| formula | symmetry | system | functional | remark | result | observed |
|---|---|---|---|---|---|---|
| tetragonal PtO | P42/mmc | - | r²SCAN, harmonic | - | ratio of the lowest phonon gap's upper edge to its lower by r2SCAN (1 if there is no gap) 1.93; highest phonon by r2SCAN 670 cm⁻¹; lowest optical phonon at Γ (negative if imaginary) by r2SCAN 136 cm⁻¹ | - |
| tetragonal BaPt2Bi2 | I4/mmm | - | PBEsol | - | volume 26.9 Å³ per atom | - |
| hexagonal CaRh6Be3B | P-6m2 | - | PBE | - | density 8.23 g/cm³; energy above competing phases 185 meV/atom; cohesive energy 5.25 eV/atom; states at Fermi level 0.93 per eV per atom | - |
| Rb2(N3)Cl | I4/mmm | - | r2SCAN | - | magnetic moment 0.00 μB per atom | - |
| tetragonal RaCaPb2F8 | I-4m2 | - | r2SCAN | - | formation energy -3.32 eV per atom | - |
| zinc-blende MgSe | F-43m | - | r²SCAN+rVV10 | without LO-TO splitting | highest zone-center phonon 277 cm⁻¹ | - |
| SrCaCdAs2 | Cmc21 | - | HSE06 | - | formation energy -1.08 eV per atom | - |
| monoclinic Si3H2S | P21/m | - | HSE06+D3 | - | computed least direct gap 1.80 eV; density 1.83 g/cm³ | - |
| rhombohedral Li4ZnAs2 | R3m | - | r²SCAN+rVV10 | - | magnetic moment 0.00 μB per atom | - |
| rhombohedral Ca2Ag2I | R-3m | - | r²SCAN+rVV10 | - | density 4.74 g/cm³; energy above competing phases 85 meV/atom; cohesive energy 3.10 eV/atom; states at Fermi level 0.49 per eV per atom | - |
| orthorhombic ZrSnS3 | Pnma | - | r²SCAN+rVV10 | - | computed least direct gap 1.13 eV | band gap 1.16 eV (powder, optical measurement) |
| trigonal Zr2CBi2 | P-3m1 | - | r²SCAN+rVV10 | - | volume 22.6 Å³ per atom | - |
| Sr2GaNbO6 | I4/m | - | HSE06 | - | computed band gap 4.96 eV | band gap 3.8 eV (powder, diffuse reflectance) |
| monoclinic Sr2CdBr2Cl4 | C2 | - | r²SCAN+D3 | - | formation energy -2.20 eV per atom | - |
| hexagonal BaPtSb | P63/mmc | - | r²SCAN+rVV10 | - | ratio of the second-greatest to the greatest of the three principal plasma energies 1 | - |
| orthorhombic Na2TeI2Cl4 | Pnnm | - | HSE06 | - | computed least direct gap 2.09 eV | - |
| rhombohedral SrUO4 | - | - | r²SCAN with independent particles and r²SCAN's gap, where absorption reaches 1 per μm | by direct transitions alone, 0.32 eV above the indirect gap | photon energy at which absorption reaches 1 per μm 2.62 eV | - |
| rhombohedral Ca2PdSiI | R3m | wavelength: 633, thickness: 10 | r2SCAN | - | chroma C* 7; share of sunlight that a flat surface absorbs 56 %; transmittance of daylight through a film 10 nm thick 61 %; width of the hyperbolic range of photon energy 0.55 eV; contrast of the reflectance between polarisations at 633 nm 5 points | - |
| KSnF3 | R3c | - | rev-vdW-DF2 | - | volume 19.4 Å³ per atom | KSnF3 (P-1): volume 19.00 Å³/atom (293 K, diffraction) |
| trigonal Nb3TeI7 | P3m1 | gap: G0W0, wavelength: 1064, thickness: 500 | G0W0 from r²SCAN | - | computed band gap by G0W0 to which the spectrum is moved 1.08 eV | - |
| tetragonal ScRhPd2H2 | I4/mmm | - | r2SCAN | - | phonon-limited resistivity at 300 K along the best direction in r2SCAN 17.06 μΩ cm; ratio of the highest to the lowest resistivity by direction in r2SCAN 2.4; phonon-limited resistivity at 77 K by Ziman's formula in r2SCAN 3.68 μΩ cm; rise of the phonon-limited resistivity with temperature at 300 K 0.447 % per K; Drude lifetime of the electrons at 300 K in r2SCAN 25.9 fs; plasma energy in r2SCAN 2.60 eV | - |
| Sm4Mn2Sb3O4 | I4/mmm | - | r2SCAN | - | volume 20.6 Å³ per atom | - |
| cubic Mg2RhAl | F-43m | - | r2SCAN | - | density 4.69 g/cm³; energy above competing phases 160 meV/atom; cohesive energy 3.54 eV/atom; states at Fermi level 0.38 per eV per atom | - |
| orthorhombic Ra5Ac | Cmmm | - | r2SCAN | - | magnetic moment 0.00 μB per atom | - |